C10H8Cl2O4 (P-1): calculated and measured properties

Volume
- calculated, r2SCAN+rVV10: 10.64 Å³/atom
- measured: 11.64 Å³/atom (295 K, diffraction)